Benchmark for SmRh3B2 (P6/mmm)

Volume. Calculations give 13.47 Å³/atom with GGA-PBE and 13.29 Å³/atom with r²SCAN. Experiment gives 13.25 Å³/atom (diffraction).